{"compound": "stannous bromide", "space_group": "P-3m1, no. 164", "system": "2D sheet, thickness of 4 layers", "method": "HSEsol", "computed Eg^dir [eV]": 2.758, "measured": "bulk SnBr2 (Pnma): band gap 3.4 eV (powder, 300 K, diffuse reflectance)"}
{"compound": "Ti5V3O16", "space_group": "P1", "method": "DFT-r2SCAN", "ρ [g/cm³]": 4.255, "average nearest-neighbor distance [Å]": 1.835, "lattice parameter along the a axis [Å]": 5.123, "unit cell dimension b [Å]": 5.402, "c [Å]": 9.139, "average distance d_avg from Ti to the 6 nearest atoms [Å]": 1.963}
{"compound": "Nb6WRh", "space_group": "Pm-3, no. 200", "system": "neutral missing W atom, 32-atom supercell", "method": "DFT-HSE06", "DOS near EF (about ±0.4 eV) [states/eV per atom]": 0.774}
{"compound": "Ti6Pb2O", "space_group": "P-3m1", "method": "DFT-r2SCAN", "DOS near EF (about ±0.2 eV) [states/eV per atom]": 0.866}
{"compound": "SnGe2S3", "space_group": "P21/m, no. 11", "method": "DFT-r2SCAN", "remark": "doubtful: it includes the strain energy of another functional's geometry", "formation energy [eV atom⁻¹]": -0.30}
{"compound": "Mg6Si2N", "space_group": "Fm-3m", "method": "DFT-PBEsol", "DOS near EF (about ±0.2 eV) [states/eV per atom]": 0.407, "shear modulus (VRH average) [GPa]": 40.82, "VRH Young's modulus [GPa]": 101.5, "elastic stiffness constant C11 [GPa]": 104.0, "elastic stiffness constant C12 [GPa]": 46.88, "elastic stiffness constant C44 [GPa]": 51.85}
{"compound": "CaO4Cl2", "space_group": "Ccce", "system": "sheet, 2 layers", "method": "r2SCAN+D3(BJ)", "CBM effective mass [mₑ]": 0.69}
{"compound": "Cs2ScInO4", "space_group": "P2/m, no. 10", "method": "TPSS", "computed band gap Eg [eV]": 2.64}
{"compound": "Sc2TiPt9", "space_group": "P4/mmm, no. 123", "method": "LAK", "DOS near EF (about ±0.4 eV) [states/eV per atom]": 0.495}
{"compound": "Co2NiAl5", "space_group": "I4mm, no. 107", "method": "DFT-r2SCAN", "formation energy [eV atom⁻¹]": -0.37}
{"compound": "ZrIr3B4", "space_group": "P63/m, no. 176", "system": "O dopant on a B site (6-fold site), 1-in-16 replacement", "method": "rMS-RPBEl", "DOS near EF (about ±0.4 eV) [states/eV per atom]": 0.227}
{"compound": "Au5Ga2Ge2", "space_group": "C2/m, no. 12", "system": "Cd dopant on a Ga site, 1-in-6 replacement", "method": "DFT-PBEsol", "substitutional energy [eV]": 0.11}